Calculations on MgGeN2 [R-3m] (-3% biaxial strain in the (10-10) plane, other dimensions held) with r2SCANh yield a theoretical minimum direct band gap of 4.688 eV. As measured, MgGeN2 (Pna21) has a band gap of 4.28 eV (film, optical transmittance).